Simulation summary

δ-NbN, lattice parameters set to ZrN values / r2SCAN / B0: 207 GPa [expt.: NbN (Fm-3m): bulk modulus = 319 GPa (on a polycrystal)]
ZnCd₄S₅ [Imm2] / PBE / B0: 56 GPa
Fe2Co3Pd3 [P4mm] / PET-OMat-S (machine-learned potential) / B0: 133 GPa
ScI3O9 [P63] / PBEsol / B0: 31 GPa